Compound  Symmetry  System  Theory  Remark  Result  measured
HgF2  P42/mnm  -  PBE+D4  -  volume 17.3 Å³ per atom  HgF2 (Fm-3m): volume 14.17 Å³/atom (diffraction)
In4Ga2P3As3  Cm  -  AM05  doubtful: the gap is so narrow that the bands may be inverted  conduction-band effective mass 0.03 mₑ  -
Ga2SeS  P-6m2  ordered P-6m2 structure with 0% unlike-atom pairs  HSE06@PBE  -  computed band gap 1.86 eV  -
TaNb5As6  P-6m2  -  DFT (PBEsol)  -  DOS within ~0.4 eV of EF 0.263 states/eV per atom  -
Ga7N4P3  R3m  -  DFT (PBEsol)  -  a 3.459 angstrom; length of lattice vector c 60.07 angstrom; theoretical density 5.099 g cm⁻³; mean nearest-neighbour distance 2.058 angstrom; shortest P–neighbor distance in the first coordination shell 2.233 angstrom; first-shell P bond distance (max.) 2.347 angstrom  -
CdZn2In2O6  R3m  -  DFT (PBE)  doubtful: it includes the strain energy of another functional's geometry  ΔEf -1.32 eV per atom  -
Sb2SeTe2  -  sheet  PBE+D3  doubtful  electron affinity (EA) 4.71 eV  -
Hf3TiN4  C2/m  +1.5% biaxial strain in the (010) plane  PW91  -  DOS within ~0.2 eV of EF 0.384 states/eV per atom  -
Zr2VRu3Si3  Amm2  +2.4% biaxial strain in the (001) plane  DFT (PBE)  -  DOS within ~0.2 eV of EF 0.681 states/eV per atom; near-EF spin polarization 25.10 %; largest single-site spin moment (m_max) 0.998 μB; strain energy 17.70 meV per atom; average in-plane stress (σxx + σyy)/2 (tensile > 0) 7.370 GPa  -
Ir  -  -  vdW-DF-C09  -  bulk modulus 365 GPa  bulk modulus 363 GPa
Na6Te2O8FCl  Fm-3m  -  PBE+D4  -  volume 17.4 Å³ per atom  -
B6N5P  P-6m2  under 4 GPa pressure  r2SCAN+D3(BJ)  -  change in cell volume -8.268 %  -